Simulation summary

formula, symmetry, system, method, remark, result, experiment
VLi2RbO4, I-42m, -, PET-MAD-S 1.6 (machine-learned potential), without LO-TO splitting, highest-frequency Γ mode without LO–TO splitting 822 cm^-1, -
InRhPtSc, F-43m, -, HSE12, without LO-TO splitting, highest-frequency Γ mode without LO–TO splitting 235 cm^-1, -
Ge5S2Se3, I4/mmm, -, rev-vdW-DF2, -, enthalpy of formation -0.33 eV/atom, -
PdSeO3, P2_1/m, "(001) biaxial strain, ε = -1.6%", HSE06, -, theoretical band gap 2.69 eV, "PdSeO3 (P21/m): optical gap = 2.71 eV (nanostructure, 2 layers, UV-vis absorption)"
LiNaCs2Se2, P-4m2, -, TASK, -, theoretical band gap 4.42 eV, -
FeLiF6, P312, -, r2SCAN, -, V/N 10.9 Å³ per atom, -
InPd3, Pm-3m, "uniaxial [110] strain of +1.6%, laterally clamped", PBEsol, -, density of electronic states g(E) within roughly 0.2 eV on either side of the Fermi level 0.839 states/eV per atom; mean magnitude of the group velocity on the Fermi surface 3.453 10⁵ m/s; E(ε) − E(0) 3.052 meV atom⁻¹; stress along the uniaxial loading direction (positive for tension) 3.750 GPa, -
Mg2SiGeN4, Pc, -, r2SCAN, -, calculated density 3.821 g cm⁻³; mean nearest-neighbour distance 1.839 Å; lattice parameter along the a axis 5.079 Å; unit-cell parameter b 5.384 Å; c-axis lattice parameter 8.260 Å; β (conventional cell) 127.8 degrees, -
Al2NaS3I, Cm, -, PBEsol, -, V/N 26.2 Å³ per atom, -
Al2InLuO6, P-3m1, -, r2SCAN+rVV10, -, enthalpy of formation -3.10 eV/atom, -
HgCaC4N4S4, I-4, -, HSE06, -, theoretical minimum direct band gap 3.504 eV, -
LaZnGa, P63/mmc, -, vdW-DF3-opt1, -, density of electronic states g(E) within roughly 0.2 eV on either side of the Fermi level 0.742 states/eV per atom, -